Simulation summary

intermetallic Sc5Co4Sn (No. 123) was studied in LDA (VWN), where its density of states within about 0.2 eV of the Fermi level equals 0.577 states/eV per atom and its largest spin moment on one atom equals 0.000 μB.
Within mBJ, LaCrO3 (R-3c) (-1.5% biaxial strain in the (10-10) plane) (remark: doubtful) is found to have a hole mass (harmonic mean over directions) of 4.508 m_e.
Within r²SCAN+rVV10, TaMoRu3Co3 (P-4m2) is found to have a density of states within about 0.2 eV of the Fermi level of 0.844 states/eV per atom.
In experiments on P (Cmce), the volume is 19.03 Å³/atom (293 K, diffraction). P (No. 10) was studied in r²SCAN+rVV10, where its volume equals 20.1 Å³/atom.
Within rev-vdW-DF2, ZrSn3S7Te (No. 156) (-0.8% uniaxial strain parallel to [1-100]) is found to have a volume of 23.9 Å³/atom.
C12H8N2Se4 (No. 2) was studied in HSE06+D3(BJ), where its volume equals 12.3 Å³/atom.
Within DFT-HSE06, Ge6SSe4Te (No. 8) is found to have a theoretical band gap of 0.50 eV.
Ca2N2S (No. 15) (pressure: 2 GPa) was studied in MS-PBEl, where its density of states within about 0.2 eV of the Fermi level equals 0.466 states/eV per atom.
Within PBEsol+U, the silver bismuth oxide AgBi3O6 (No. 10) (remark: doubtful) is found to have a hole mass (harmonic mean over directions) of 3.903 m_e.
Sr2Zr3O8 (C2/m) was studied in DFT-HSE06, where its volume equals 15.3 Å³/atom.
Within TASK, PbSeS (No. 10) is found to have a theoretical smallest direct gap of 1.374 eV.
Within PBEsol+DMFT, the hafnium titanium molybdenum sulfide HfTi3MoS10 (No. 156) is found to have a largest lasting moment of a d shell in the paramagnet of 0.188 μB, a largest instantaneous moment of a d shell of 1.833 μB and a mass enhancement of the quasiparticles of 1.159.
Within PET-OMat-S (machine-learned potential), intermetallic Rh5CuGa4 (No. 123) is found to have a formation energy of -0.55 eV/atom.
intermetallic CoNiSn (No. 216) was studied in DFT-PBEsol (remark: not the ground state), where its lowest optical phonon at the zone centre (negative if imaginary) equals 163.6 cm⁻¹.
intermetallic Co6PdPt3Ni4 (No. 1) was studied in DFT-PBEsol, where its magnetic moment equals 1.04 μB/atom.
Within PET-OMat-S (machine-learned potential), Fe8Hg (I4/mmm) is found to have a bulk modulus of 133 GPa.